First-principles data

Crystal  Symmetry  System  lab value  Functional  Remark  Result
MoAg7  I4/mmm  -  -  vdW-DF2  not the ground state; doubtful: the run may have ended in a false, metastable or unconverged electronic or spin state  density of states within about 0.4 eV of the Fermi level 0.959 states/eV per atom; largest spin moment on one atom 0.169 μB
Sn2C3  R3m  at 2 GPa  -  WC  -  volume 14.0 Å³ per atom
GeO2  Fm-3m  -  GeO2 (rutile, P42/mnm): band gap 4.68 eV (10 K, optical absorption)  TM  -  computed band gap 0.00 eV
WTi2S2Se4  P3m1  ε_biax = -2% in the (0001) plane  -  r2SCAN+D3(BJ)  -  energy relative to the unstrained cell 11.99 meV/atom; mean in-plane stress, positive in tension -4.538 GPa
La2CoIr3B4C2  P4_2/nnm  -  -  MACE-MPA-0 (machine-learned potential)  -  transverse speed of sound in a polycrystal 2.533 km/s; elastic Debye temperature 361.4 K
Cs2CuAuCl2Br4  I4/mmm  ε = -3% along [100], all other strain components zero  -  DFT (PBEsol)  -  electron effective mass 0.21 electron masses
In8Sn3  C2/m  -  -  DFT (PBEsol)  doubtful: the k-mesh, or the interpolation on it, may be too coarse  density of states within about 0.4 eV of the Fermi level 0.422 states/eV per atom
Hg4Ag  I4/m  -  -  WC  -  density of states within about 0.2 eV of the Fermi level 0.300 states/eV per atom
Sr2TiPt4Ga3  P-4m2  -  -  SevenNet-l3i5 (machine-learned potential)  -  lowest optical phonon at the zone centre (negative if imaginary) 42.10 cm⁻¹
Pd2Se3  R-3m  -  -  rev-vdW-DF2  -  formation energy -0.28 eV per atom
BaIrGa2  Cmmm  -  -  r2SCAN meta-GGA  doubtful  mean distance to the nearest neighbour 2.756 Å
Hf2NiSi2  C2/m  +2.4% biaxial (001) strain at constant perpendicular cell length  -  r2SCAN meta-GGA  -  mean distance to the nearest neighbour 2.487 Å; shortest distance from Ni to its first shell of neighbours 2.299 Å; longest distance from Ni to its first shell of neighbours 2.409 Å
Zn2LaBiO6  R-3  -  -  HSE06 hybrid DFT  -  lattice constant a 5.421 Å; lattice constant c 16.75 Å; density 6.713 g/cm³; mean distance to the nearest neighbour 2.052 Å; shortest distance from La to its first shell of neighbours 2.426 Å; longest distance from La to its first shell of neighbours 2.426 Å
MgFeF6  R-3  -  -  DFT (PBEsol)  -  magnetic moment 0.50 μB per atom
LaCu2BiS4  P2/m  -  -  r2SCAN meta-GGA  doubtful  electron effective mass 0.26 electron masses
Sb  Im-3m  at 1 GPa  -  LDA (VWN)  -  density of states within about 0.2 eV of the Fermi level 0.625 states/eV per atom; mean Fermi velocity 14.09 10⁵ m/s
scheelite-type LuAsO4  -  cell parameters taken from LuVO4  -  HSE06 hybrid DFT  -  mean distance to the nearest neighbour 1.805 Å; mean distance from the As site to its 4 nearest neighbours 1.703 Å
CuGaSiSe4  Aem2  -  -  PET-OMat-S (machine-learned potential)  -  formation energy -0.41 eV per atom
LiLuCl4  I41/a  -  -  r2SCAN meta-GGA  -  computed band gap 5.30 eV
KTaO3  Pm-3m  optimized from Pm-3m input geometry  band gap 3.5 eV (powder, diffuse reflectance)  DFT (PBEsol)  -  computed band gap 2.08 eV
LiSc2BiO6  R3  -1.5% biaxial strain in the (0001) plane  -  HISS  -  computed smallest direct gap 4.897 eV; hole mass (harmonic mean over directions) 1.796 m_e
Hf2FeNi9  P4/mmm  -  -  DFT (PBEsol)  -  volume 11.9 Å³ per atom
Hf5Mn4Cu  P4/mmm  ε = +2.4% along [110], all other strain components zero  -  DFT (PBEsol)  -  density of states within about 0.2 eV of the Fermi level 1.067 states/eV per atom; spin polarisation near the Fermi level -38.31 %; largest spin moment on one atom 0.966 μB; energy relative to the unstrained cell 6.350 meV/atom; uniaxial stress, positive in tension 5.338 GPa
Zn2InSb2  I4/mmm  +2.4% biaxial (110) strain at constant perpendicular cell length  -  r2SCAN meta-GGA  -  mean distance to the nearest neighbour 2.905 Å; shortest distance from Sb to its first shell of neighbours 2.736 Å; longest distance from Sb to its first shell of neighbours 2.736 Å